Compound; Space group; System; experiment; Theory; Mean atomic volume [Å3/atom]
CrPdGe; P-62m; -; -; r2SCAN meta-GGA; 15.5
CsClO4; Pnma; non-spin-polarized; CsClO4 (F-43m): volume = 21.01 Å³/atom (diffraction); r2SCAN meta-GGA; 19.4
Bi2CoTe5; P-3; -; -; r2SCAN+rVV10; 31.5
BaLaNbO5; P1; -; -; r2SCAN meta-GGA; 14.9
ScTi4Co3Pd12; R3m; -; -; DFT (PBEsol); 14.0
Ac2MoO5; Pnma; -; -; r2SCAN meta-GGA; 17.2
Cu3(BO3)2; P-62m; -; Cu3(BO3)2 (P-1): volume = 10.25 Å³/atom (diffraction); r2SCAN+U; 16.0
Li3Mn4N4; I-42m; -; -; r2SCAN meta-GGA; 10.1
CsSbO3; R-3; -; -; r2SCAN meta-GGA; 20.0
TbZrVO6; Pc; -; -; r2SCAN meta-GGA; 11.8
CaSc2O4; Pnma; -; volume = 11.80 Å³/atom (diffraction); r2SCAN meta-GGA; 11.7
CaZnHf2N4; R-3m; -; -; r2SCAN meta-GGA; 12.2
MoP; P-6m2; -; volume = 14.35 Å³/atom (diffraction); r2SCAN+rVV10; 14.3
BaCu3NbO5; P2221; -; -; HSE06 hybrid DFT; 14.8
InTaS4; P2/c; -; -; HSE06+D3; 20.8
V(AsO4)F; P212121; -; -; r2SCAN+U+rVV10; 13.4